{"compound": "ZrSiO4", "system": "(001) film, about 13 Å thick, with Se for the outermost O", "method": "PBE", "EA [eV]": 4.19}
{"compound": "iridarsenite (iridium diarsenide)", "system": "(001) face, 5.7 Å film", "method": "PBE", "EA [eV]": 4.76}
{"compound": "InSbTe3", "system": "sheet", "method": "LDA", "remark": "doubtful", "EA [eV]": 4.79}
{"compound": "θ-alumina", "space_group": "C2/m", "system": "(100) face, 22.9 Å film", "method": "LDA", "EA [eV]": 2.78, "lab value": "Al2O3 (phase not stated): electron affinity 1.92 eV"}
{"compound": "SnS (tin monosulfide)", "space_group": "Pnma", "system": "(010) face, 6.0 Å film", "method": "PBEsol", "EA [eV]": 4.27, "lab value": "SnS (Pnma): electron affinity 3.65 eV (single crystal, 300 K, XPS and IPES)"}
{"compound": "SnSSe", "space_group": "P6_3mc", "system": "two-dimensional (2D) nanosheet, 2 layers", "method": "LDA", "remark": "doubtful", "EA [eV]": 5.71}
{"compound": "zinc-blende beryllium telluride", "system": "(110) face, 6.0 Å film", "method": "LAK", "EA [eV]": 3.88}
{"compound": "TiSiN2O", "space_group": "Cc", "system": "(010) surface, 5.8 Å film", "method": "PW91", "EA [eV]": 3.17}
{"compound": "CdAs2O6 (cadmium metaarsenate)", "space_group": "P-31m", "system": "(11-20) face, 4.9 Å film", "method": "PBE", "EA [eV]": 5.11}
{"compound": "hexagonal cadmium selenide", "system": "(10-10) face, 11.2 Å film", "method": "HSE06@PBE", "EA [eV]": 4.25, "lab value": "CdSe (hexagonal, P63mc): electron affinity 4.95 eV"}
{"compound": "BN (boron nitride)", "system": "two-dimensional (2D) nanosheet", "method": "r2SCAN", "EA [eV]": 0.80}
{"compound": "MgZn2S3", "space_group": "P3m1", "system": "(11-20) face, 5.8 Å film", "method": "PBEsol", "EA [eV]": 3.37}
{"compound": "altaite (lead telluride)", "system": "(001) face, 19.7 Å film", "method": "PBE", "EA [eV]": 3.64, "lab value": "PbTe (Fm-3m): electron affinity 4.6 eV (photoemission)"}
{"compound": "rutile vanadium dioxide", "system": "(001) face, 4.3 Å film", "method": "PBE+U", "remark": "doubtful", "EA [eV]": 4.91}
{"compound": "ZnGeN2", "space_group": "P3m1", "system": "(11-20) surface, 6.4 Å film", "method": "PBEsol", "EA [eV]": 5.04}
{"compound": "hexagonal-diamond Ge", "space_group": "P63/mmc", "system": "(11-20) surface, 10.0 Å film, hydrogen-capped", "method": "PBE+rVV10L", "EA [eV]": 3.44}
{"compound": "InScO3", "space_group": "P6_3/mmc", "system": "(10-10) face, 9.0 Å film", "method": "LDA", "EA [eV]": 4.74}
{"compound": "TiSiO4 (titanium orthosilicate)", "space_group": "P2/c", "system": "(001) face, 8.9 Å film", "method": "r2SCAN", "EA [eV]": 4.15}
{"compound": "SrCaTi2O6", "space_group": "I-42m", "system": "(100) face, 8.1 Å film", "method": "PBE", "EA [eV]": 3.77}
{"compound": "Cu2NI", "space_group": "C2", "system": "(100) face, 4.7 Å film", "method": "RPBE", "EA [eV]": 5.10}
{"compound": "Cd3HgTe4", "space_group": "Cm", "system": "(010) face, 6.9 Å film", "method": "LDA", "EA [eV]": 3.71}
{"compound": "Mg5S3Se2", "space_group": "R3m", "system": "(11-20) face, 4.1 Å film", "method": "PBE", "EA [eV]": 3.27}
{"compound": "BiSbSe3", "space_group": "Cc", "system": "(010) face, 14.9 Å film", "method": "rSCAN", "EA [eV]": 4.16}
{"compound": "MgSiAs2 (magnesium silicon arsenide)", "space_group": "P3m1", "system": "(11-20) face, 10.1 Å film", "method": "PBEsol+D3(BJ)", "EA [eV]": 4.30}
{"compound": "CuAgBr2", "space_group": "R3m", "system": "(11-20) face, 4.1 Å film", "method": "PBEsol", "EA [eV]": 3.62}
{"compound": "GeTe (germanium telluride)", "system": "film, in (10-10) orientation,, about 7 Å thick, with Se for the outermost Te", "method": "PBE", "EA [eV]": 4.50}
{"compound": "ZnTe (zinc telluride)", "space_group": "F-43m", "system": "(110) face, 6.5 Å film", "method": "PBE", "EA [eV]": 3.56, "lab value": "ZnTe (F-43m): electron affinity 3.5 eV (approximate value)"}
{"compound": "beta-gallium oxide", "space_group": "C2/m", "system": "(100) face, 6.0 Å film", "method": "PBEsol", "EA [eV]": 4.87, "lab value": "electron affinity 4 eV (single crystal, (100) face, photoemission spectroscopy)"}
{"compound": "Sc3Al2N5", "space_group": "I4/mmm", "system": "(110) face, 8.7 Å film", "method": "PBEsol", "EA [eV]": 2.81}
{"compound": "β-indium monoselenide", "space_group": "P6_3/mmc", "system": "two-dimensional (2D) nanosheet, 2 layers", "method": "rev-vdW-DF2", "EA [eV]": 4.92, "lab value": "InSe (layered, R3m): electron affinity 4.45 eV (few layers)"}
{"compound": "TiWO5", "space_group": "Pmn2_1", "system": "(100) face, 5.7 Å film", "method": "r2SCAN", "EA [eV]": 5.27}
{"compound": "diamond cubic silicon", "system": "(111) face, 12.6 Å film, hydrogen-capped", "method": "PBE", "EA [eV]": 3.78}